Computed values

We ran r2SCAN meta-GGA on NaLi2CdTl2 (P4/mmm) and found that its volume is 21.8 Å³/atom.
When Si2(CN2)N2 (Aea2) is calculated with r2SCAN meta-GGA, the volume is 13.2 Å³/atom.
When lead cadmium fluoride (PbCdF4) (P4/mmm, #123) is calculated with r2SCAN meta-GGA, the volume is 15.0 Å³/atom.
We ran r2SCAN meta-GGA on NaLaGe4 (P-3m1) and found that its volume is 24.3 Å³/atom.
When lutetium niobium vanadium oxide (Lu4Nb3VO16) (C2, #5) is calculated with r2SCAN+rVV10, the volume is 11.6 Å³/atom.
We ran r2SCAN meta-GGA on copper nickel oxide (CuNi2O4) (Cmmm, #65) and found that its volume is 9.6 Å³/atom.
When CuAu-type ZrHg is calculated with DFT (PBEsol), the volume is 20.5 Å³/atom. When it is measured, the volume is 20.65 Å³/atom (diffraction).
We ran r2SCAN meta-GGA on cesium rhodium sulfide (CsRhS2) (R-3m, #166) and found that its volume is 22.4 Å³/atom.
We ran r2SCAN meta-GGA on HoMnO3 (Pnma) and found that its volume is 11.1 Å³/atom. When HoMnO3 (P63cm) is measured, the volume is 12.43 Å³/atom (diffraction).
We ran r2SCAN meta-GGA on the Y-Pd-Au compound YPd2Au (P4/mmm, #123) and found that its volume is 17.8 Å³/atom.
When Hf2TlC (P63/mmc) is calculated with r2SCAN meta-GGA, the volume is 17.8 Å³/atom.
When ruthenium phosphide (RuP8) (C2/m, #12) is calculated with r2SCAN meta-GGA, the volume is 17.8 Å³/atom.
When Bi2O2Se (bismuth oxyselenide) (P-3, #147) is calculated with r2SCAN meta-GGA, the volume is 21.0 Å³/atom. Experiment gives Bi2O2Se (I4/mmm) a volume of 18.49 Å³/atom (diffraction).
We ran r2SCAN meta-GGA on potassium calcium aluminum fluoride (KCaAlF6) (P312, #149) and found that its volume is 15.9 Å³/atom.
When MgCu2-type BaRh2 is calculated with DFT (PBEsol), the volume is 19.5 Å³/atom.
We ran r2SCAN meta-GGA on the V-Mn-Os compound VMnOs2 (Fm-3m, #225) and found that its volume is 13.6 Å³/atom.
We ran r2SCAN meta-GGA on thallium tantalum fluoride (TlTaF6) (R-3, #148) and found that its volume is 19.5 Å³/atom.
When hafnium indium nitride (Hf3InN) (Cmcm, #63) is calculated with r2SCAN+rVV10, the volume is 17.5 Å³/atom.
We ran DFT (PBEsol) on ZrSb2 (zirconium diantimonide) (P4/nmm, #129) and found that its volume is 23.8 Å³/atom. Experimentally, ZrSb2 (Pnnm) has a volume of 24.13 Å³/atom (diffraction).
When KP2N3F2 (P-6, #174) is calculated with r2SCAN meta-GGA, the volume is 15.3 Å³/atom.
We ran DFT (PBEsol) on Zr3GeO8 (I-42m, #121) and found that its volume is 10.9 Å³/atom. Experiment gives it a volume of 10.91 Å³/atom (diffraction).
When OsB (P-6m2) is calculated with r2SCAN meta-GGA, the volume is 10.3 Å³/atom.
We ran r2SCAN meta-GGA on La2NSeF (Cmme, #67) and found that its volume is 21.5 Å³/atom.
We ran r2SCAN+rVV10 on Ac4SbTe7 (P-4m2, #115) and found that its volume is 34.2 Å³/atom.